Simulation summary

LDA predicts that w-BN (P63mc) (+2% uniaxial strain along [1-100], other dimensions held) has a calculated bandgap energy of 4.92 eV. Measurements on unstrained BN (adamantine) find a band gap of 6.5 eV (300 K).
vdW-DF-cx gives calcium peroxide (I4/mmm) (lattice fixed to that of SrO2) a hole effective mass (harmonic mean over directions) of 2.020 m_e.
LDA predicts that NiZnSn2 (P-3m1) (at 2.5 GPa) (remark: without LO-TO splitting) has a highest Γ-point phonon frequency of 256 1/cm.
PET-OMat-S (machine-learned potential) predicts that Au3Sb4Sn2 (P-3m1) has an elastic stiffness coefficient c11 of 80.27 GPa, an elastic stiffness coefficient c12 of 73.21 GPa, an elastic stiffness coefficient c13 of 69.15 GPa, an elastic stiffness coefficient c33 of 87.45 GPa and an elastic stiffness coefficient c44 of 6.82 GPa.
MACE-MPA-0 (machine-learned potential) predicts that K2Zn6O7 (potassium zinc oxide) (P4_2/mnm) (remark: without LO-TO splitting) has a highest Γ-point phonon frequency of 668 1/cm.
PBE gives the Cr-Fe-Hg-Zn compound CrFeHgZn (P4mm) (at p = 8 GPa) (remark: not the ground state) a density of states N(E) averaged over approximately EF ± 0.2 eV of 0.682 states/eV per atom, an average band velocity magnitude at EF of 2.516 10⁵ m/s, an electron spin polarization in an energy window around EF of -49.21 % and a maximum local spin moment of 3.511 μB.
SCAN gives Si6Ge3CSn2 (Cm) a calculated bandgap energy of 0.00 eV.
rVV10 gives the Pt-Cu compound Pt2Cu3 (P6_3/mmc) (remark: doubtful: it includes the strain energy of another functional's geometry) an enthalpy of formation of 0.27 eV per atom.
LDA gives nickel(II) oxide (R-3m) (+1.5% [11-20] uniaxial strain) a maximum local spin moment of 1.182 μB. In experiments on unstrained NiO (NaCl type, rhombohedrally distorted, R-3m), the ordered moment is 1.8 μB (for Ni).
PBE predicts that TaMo3C4 (Pm-3m) has a V/N of 10.7 Å^3/atom.
PBE+U predicts that LiNbO3-type magnesium titanate (remark: doubtful) has an average electron effective mass of 1.92 m_e.
PBEsol predicts that distrontium cuprate (Immm) has a density of states N(E) averaged over approximately EF ± 0.2 eV of 0.117 states/eV per atom.
PET-OMat-S (machine-learned potential) predicts that the Ca-Ga compound CaGa2 (Fd-3m) has an enthalpy of formation of -0.44 eV per atom. Experimentally, CaGa2 (P63/mmc) has a formation enthalpy of -116 kJ/mol (give or take 0.05, at 298 K, by liquid-gallium solution calorimetry).
HSE06@PBE predicts that defect chalcopyrite zinc gallium selenide (I-4) (sheared by +2.25% between the [110] and [001] axes) has a calculated bandgap energy of 2.31 eV. As measured, unstrained ZnGa2Se4 (defect chalcopyrite, I-4) has a band gap of 2.2 eV (298 K, approximate).
LDA gives CuInO2 (P4mm) a V/N of 11.5 Å^3/atom. In the lab, CuInO2 (R-3m) shows a volume of 13.60 Å³/atom (diffraction).
PBEsol predicts that SiO2 (C2/c) (+1.6% uniaxial strain along [001]) (remark: doubtful) has a hole effective mass (harmonic mean over directions) of 2.151 m_e.
SevenNet-0 (machine-learned potential) predicts that cubic Laves phase MgCu2 (remark: without LO-TO splitting) has a highest Γ-point phonon frequency of 285 1/cm.
PET-MAD-S 1.6 (machine-learned potential) predicts that Ti7NbC4 (titanium niobium carbide) (R3m) (under biaxial strain of -2.4% in the (10-10) plane) has an energy difference ΔE with respect to the unstrained lattice of 13.34 meV/atom and an average in-plane stress (σxx + σyy)/2 (tensile > 0) of -7.189 GPa.
PBEsol gives CsPbI3 (P4/mbm) a V/N of 47.2 Å^3/atom. As measured, CsPbI3 (Pnma) has a volume of 47.46 Å³/atom (295 K, diffraction).
vdW-DF predicts that the Ag-In compound Ag3In (P-3m1) has a V/N of 21.1 Å^3/atom. In the lab, Ag3In (Pm-3m) shows a volume of 17.79 Å³/atom (diffraction).
SevenNet-l3i5 (machine-learned potential) predicts that RuIrGeSi (P4mm) (under biaxial strain of -1% in the (001) plane) has a V/N of 13.8 Å^3/atom.
SCAN gives Hf4VC5 (hafnium vanadium carbide) (R-3m) (remark: doubtful: it includes the strain energy of another functional's geometry) an enthalpy of formation of -0.95 eV per atom.
PBE predicts that WMoN2 (Pmma) (+2.4% biaxial strain in the (010) plane) (remark: doubtful) has an energy difference ΔE with respect to the unstrained lattice of 25.81 meV/atom.
MACE-MPA-0 (machine-learned potential) predicts that the Cu-Ag-Sn compound Cu5AgSn2 (Pmm2) has a lowest zone-centre optic mode frequency (negative when imaginary) of 76.59 1/cm.